Computed values

half-Heusler TaFeSb in F-43m, cubic (-1% equibiaxial strain in (001)) was studied in GLLB-SC, where its harmonic mean of the directional hole effective masses equals 0.963 m₀. Within PBE, Ca1 P1 S1 Y1 in P4/mmm, tetragonal (-2.4% equibiaxial strain in (100)) is found to have a DOS near EF (about ±0.2 eV) of 0.033 states/eV per atom. Within PBEsol, NaReO4 (sodium perrhenate) in I41/amd, tetragonal (remark: without LO-TO splitting) is found to have a highest phonon wavenumber at q = 0 (without LO–TO splitting) of 993 cm-1. In experiments on LiAg2Al (Fm-3m), the volume is 15.74 Å³/atom (diffraction). LiAg2Al in Fm-3m was studied in LAK, where its average volume per atom equals 16.6 Å³/atom. As measured, AlN (P63mc) has an electronic permittivity of 4.6. As measured, AlN (wurtzite, P63mc) has a refractive index of 2.25 (at 400 nm). Within PBEsol, AlN in Fm-3m is found to have a relative permittivity εr (electronic contribution, averaged over directions) of 5.155, a polarization-averaged long-wavelength refractive index of 2.270 and a birefringence n∥ − n⊥ relative to the optic axis of 0.000. Within PET-MAD-S 1.6+D3(BJ) (machine-learned potential), S2 Se2 Sn1 Zr1 in P3m1, trigonal (+2% axial strain in the [1-100] direction) is found to have an average volume per atom of 24.5 Å³/atom. Within SCAN, ordered Mg0.75Cd0.25 in Pm-3m, cubic (uniaxially strained by +2.4% along [001], zero transverse strain) is found to have a DOS near EF (about ±0.2 eV) of 0.395 states/eV per atom and a mean Fermi speed of 10.54 10⁵ m/s. When NaH (Fm-3m) is measured, the volume is 14.53 Å³/atom (diffraction). Within PBE+D3(BJ), NaCl-type sodium hydride is found to have an average volume per atom of 13.3 Å³/atom.